DFT results

Formula & Space group & System & Functional & Remark & Result & lab value \\
\hline
LaZn$_{3}$PbSi & P6$_{3}$/mmc, No. 194 & - & GGA-PBE & doubtful & near-Fermi-level density of states (DOS, window half-width ≈ 0.4 eV) 0.425 states/eV per atom & - \\
CaF2 & - & (010) film, about 7 Å thick, with H for the outermost F & HSEsol & - & calculated E$_{g}$^dir 5.664 eV & - \\
NiAs-type PtSb & - & silver dopant on a platinum site (AgPt), 1 out of 16 & GGA-PBE & - & substitution energy E$_{sub}$ 0.99 eV & - \\
TiPt$_{3}$SSe$_{7}$ & Pm, No. 6 & neutral vacancy on the selenium sublattice (VSe) (site 5 of 7), supercell size: 24 atoms & rev-vdW-DF2 & - & near-Fermi-level density of states (DOS, window half-width ≈ 0.4 eV) 0.326 states/eV per atom & - \\
η-MgZn$_{2}$ & P6$_{3}$/mmc, No. 194 & indium dopant on a magnesium site (InMg), 1 out of 12 & GGA-PBEsol & - & substitution energy E$_{sub}$ 0.69 eV & - \\
Sn$_{4}$Si$_{4}$C$_{5}$Ge$_{3}$ & Pm, No. 6 & neutral germanium antisite on the silicon site (GeSi) (site 2 of 4), 32-site supercell, all Δμ = 0 relative to the elemental phases & GGA-PBEsol & - & defect formation energy 0.72 eV & - \\
BaZnO$_{2}$ & P3$_{1}$21, No. 152 & (10-10) surface plane, film thickness 11.9 Å & GGA-PBEsol & - & EA 2.32 eV & - \\
PdAu$_{3}$ & C2/m, No. 12 & (100) surface plane, film thickness 4.7 Å & GGA-PBE & - & average nearest-neighbor distance 2.845 angstrom; height difference between the highest and lowest nuclei in the film 2.551 angstrom; smallest interatomic separation 2.832 angstrom & - \\
Na$_{2}$SrV$_{4}$O$_{12}$ & P4/nbm, No. 125 & - & GGA-PBEsol & - & unit cell dimension a 10.55 angstrom; unit-cell parameter c 4.993 angstrom; crystal density 3.161 g cm⁻³; average nearest-neighbor distance 1.810 angstrom; average distance from Sr to its 8 nearest neighbors 2.554 angstrom & a = 10.634, c = 4.962 Å (diffraction) \\
MnZnTe$_{2}$ & P-3m1, No. 164 & (10-10) surface plane, film thickness 3.6 Å & GGA-PBE & - & magnetic moment per atom 1.16 μB/atom & - \\
TiC & P6$_{3}$/mmc, No. 194 & - & PW91 & - & near-Fermi-level density of states (DOS, window half-width ≈ 0.2 eV) 0.128 states/eV per atom & - \\
ordered In$_{0.4}$Al$_{0.6}$As$_{0.2}$Sb$_{0.8}$ & R3m, No. 160 & (11-20) surface plane, film thickness 6.7 Å & PBE+D3(BJ) & - & calculated E$_{g}$^dir 0.377 eV & - \\
Si & - & (111) surface plane, H-passivated thin film, t = 12.6 Å & SCAN & - & EA 3.72 eV & - \\
PdZnAl$_{4}$ & I422, No. 97 & cadmium dopant on a zinc site (CdZn), 1 out of 4 & DFT-LDA & - & near-Fermi-level density of states (DOS, window half-width ≈ 0.4 eV) 0.350 states/eV per atom & - \\
CoB$_{4}$ & Pnnm, No. 58 & - & GGA-PBEsol & without LO-TO splitting & maximum zone-center phonon frequency (no LO-TO splitting) 916 cm⁻¹ & - \\
ordered InSe$_{0.5}$S$_{0.5}$ & R3m, No. 160 & two-dimensional crystal, thickness of 3 layers & DFT-LDA & doubtful & EA 4.98 eV & - \\
wurtzite GaAs & P63mc & (11-20) surface, 10.2 Å film & PBE0@PBE & - & calculated E$_{g}$^dir 2.601 eV & bulk GaAs (zincblende, F-43m): band gap = 1.43 eV \\
Nb$_{2}$CN & C2/m, No. 12 & (100) surface plane, film thickness 6.7 Å & GGA-PBE & - & near-Fermi-level density of states (DOS, window half-width ≈ 0.2 eV) 0.453 states/eV per atom & - \\
ordered GaSe$_{0.25}$S$_{0.75}$ & P3m1, No. 156 & arsenic dopant on a sulfur site (AsS) (site 2 of 3), 1 out of 12 & PBE+D3(BJ) & - & unit cell dimension a 3.686 angstrom; unit-cell parameter c 15.32 angstrom; average distance from the dopant site to its 3 nearest neighbors 2.409 angstrom; change in average atomic volume 0.221 % & - \\
CrO2 & - & (001) film, about 7 Å thick & WC & - & magnetic moment per atom 0.67 μB/atom & - \\
La$_{2}$Ni$_{2}$In & P4/mbm, No. 127 & neutral nickel antisite on the indium site (NiIn), 30-site supercell, all Δμ = 0 relative to the elemental phases & MACE-MPA-0 (machine-learned potential) & - & defect formation energy 1.22 eV & - \\
ordered TlAl$_{0.5}$In$_{0.5}$Se$_{2}$ & I-42m, No. 121 & - & r²SCAN & - & atomic volume 27.8 A^3/atom & - \\
HCdOCl & P63mc & (11-20) surface, 5.5 Å film & DFT-LDA & - & valence band maximum below the vacuum level 7.52 eV & - \\
GeSiO4 & C2221 & (110) surface, 10.0 Å film & HSE06@PBE & - & valence band maximum below the vacuum level 9.43 eV & - \\